DFT results

[DFT-PBEsol] strontium manganese antimonide SrMn2Sb2 (P-3m1, trigonal), -2% biaxial strain in the (0001) plane (remark: not the ground state): lowest zone-center optical phonon frequency (negative if imaginary) = 52.12 cm-1
[DFT-r2SCAN] ordered NbAs0.25P0.75 (C2, monoclinic): formation energy = -1.02 eV/atom
[DFT-PBEsol] BaSiP2O8 (C2/m, monoclinic), -2% uniaxial strain along [010]: lowest zone-center optical phonon frequency (negative if imaginary) = 79.87 cm-1, mean high-frequency relative permittivity = 2.897, n_∞ (orientational average) = 1.702
[MACE-MPA-0 (machine-learned potential)] yttrium scandium selenide YScSe2 (Cm, monoclinic): volume = 22.6 A^3/atom
[DFT-PBEsol] strontium silver rhodium hydride SrAgRhH6 (F-43m, cubic): electron effective mass = 0.55 m0
[optB86b-vdW] Ni6SiAs (P4/mmm, tetragonal): volume = 11.0 A^3/atom
[rVV10] SnSb2Te4 (R-3m, rhombohedral), -1% uniaxial strain along [1-100]: volume = 34.0 A^3/atom; vs measured: unstrained SnSb2Te4 (R-3m): volume = 31.94 Å³/atom (diffraction)
[DFT-PBEsol] Mg2Zn3Te5 (I-4m2), +1.5% uniaxial strain along [110]: strain energy per atom = 0.651 meV atom⁻¹, uniaxial stress σ (positive in tension) = 0.473 GPa